At the r²SCAN level, Sc4C2SbSe (space group P-6m2) shows an E_f of -1.13 eV per atom.

According to r²SCAN, ZrTiAg2Ge4 (space group P4mm) has an E_f of -0.29 eV per atom.

According to r2SCAN+rVV10, Cs4P2Se9 (space group C2/c) has an E_f of -0.84 eV per atom.

At the r2SCAN+rVV10 level, GeSF2 (space group Pnna) shows an E_f of -1.73 eV per atom.

According to r2SCAN+rVV10, Sn₂CdPbBr₈ (space group P2/m) has an E_f of -0.89 eV per atom.

At the r²SCAN level, IrFe₃ (space group P4/mmm) shows an E_f of -0.14 eV per atom.

According to r²SCAN, Zr₃N₂ (space group R3̄c) has an E_f of -1.58 eV per atom.

At the r²SCAN level, beta-UNa₂O₄ (space group Pbca) shows an E_f of -2.80 eV per atom. When UNa2O4 (rhomb) is measured, the formation enthalpy is -1889.5 kJ/mol (298 K).

According to r2SCAN+rVV10, Ba6Sn2NS (space group Fm-3m) has an E_f of -1.05 eV per atom.

At the r2SCAN+rVV10 level, Cs2PtO2 (space group I4/mmm) shows an E_f of -1.20 eV per atom.

According to r²SCAN, BeNa₂SiO₄ (space group P2₁/c) has an E_f of -2.68 eV per atom.

At the r²SCAN level, Ga₂AgSc₂ (space group C2/m) shows an E_f of -0.53 eV per atom.

At the r²SCAN level, AgBaB₉O₁₅ (space group R3c) shows an E_f of -2.56 eV per atom.

According to r2SCAN+rVV10, Hg₂CsBr₅ (space group P2₁/m) has an E_f of -0.95 eV per atom.

At the r²SCAN level, AlAu₁₄Ag (space group P4/mmm) shows an E_f of -0.07 eV per atom.

At the r²SCAN level, GaSc₃B₄ (space group Pmmm) shows an E_f of -0.78 eV per atom.

According to r²SCAN, TaLiO₃ (space group P4mm) has an E_f of -2.85 eV per atom. In experiments on TaLiO3 (rhombohedral, R3c), the formation enthalpy is -1416 kJ/mol (powder, 298 K, oxide melt solution calorimetry with thermochemical cycle).

At the r²SCAN level, Ba2Ca2Mg3 (space group Cmmm) shows an E_f of 0.01 eV per atom.

At the r2SCAN+rVV10 level, Tl₅Se₂Cl (space group P4/ncc) shows an E_f of -0.63 eV per atom. When Tl5Se2Cl (phase not stated) is measured, the formation enthalpy is -421.6 kJ/mol (298 K, EMF).

At the r2SCAN+rVV10 level, C₁₅H₁₂N₂O₂ (space group P2₁) shows an E_f of -0.10 eV per atom.

According to r²SCAN, Ti4NiRh (space group P4/mmm) has an E_f of -0.47 eV per atom.

According to r²SCAN, Cr₄ZrHf (space group F222) has an E_f of 0.10 eV per atom.

According to r²SCAN, ZnTi₃ (space group Pm3̄m) has an E_f of -0.11 eV per atom.

At the r²SCAN level, CrCuSr₂O₃S (space group P4/nmm) shows an E_f of -2.29 eV per atom.

At the r²SCAN level, SnCs₂H₄F₁₀ (space group P2₁/c) shows an E_f of -2.39 eV per atom.

According to r²SCAN, CuMnNb₆ (space group I4/mmm) has an E_f of 0.09 eV per atom.

According to r²SCAN, Ag₅IO₆ (space group R3̄c) has an E_f of -0.27 eV per atom.

According to r²SCAN, Ir₃Rh₃Zr₂ (space group Pmmm) has an E_f of -0.77 eV per atom.

According to r²SCAN, U3HfZr2N6 (space group C2/m) has an E_f of -1.79 eV per atom.

According to r2SCAN+rVV10, GaYK₂Br₆ (space group R3) has an E_f of -1.74 eV per atom.

According to r²SCAN, NiSmSb₂ (space group P4/nmm) has an E_f of -0.80 eV per atom.

At the r²SCAN level, In₃Ag (space group P4/mmm) shows an E_f of 0.00 eV per atom.